DFT results

Compound  Symmetry  Method  E_form [eV atom⁻¹]  measured
Li2IrGa  F-43m  r2SCAN meta-GGA  -0.45  -
FeLu2Mn3  C2/m  DFT (PBE)  -0.03  -
CrWO3F3  R3  r2SCAN+U  -2.62  -
LiFe3O5  P1  r2SCAN meta-GGA  -1.70  -
Li2PbPd  Fm-3m  r2SCAN meta-GGA  -0.39  -
ClNa  C2/m  r2SCAN meta-GGA  -2.02  ClNa (Fm-3m): formation enthalpy -414 kJ/mol, or -2.15 eV/atom (298 K)
C14 Fe2Ti  -  r2SCAN meta-GGA  -0.21  formation enthalpy -81.6 kJ/mol (at 298 K, by solution calorimetry)
CsCoFeF7  P4mm  r2SCAN+U  -2.56  -
AgF3Mn  Pnma  r2SCAN+U  -2.25  -
AsFe6Ga  P4/mmm  DFT (PBE)  -0.07  -
K3Cu3Mn2O10  Cm  r2SCAN+U  -1.45  -
H8O8SnSr2  P21/c  r2SCAN+rVV10  -1.75  -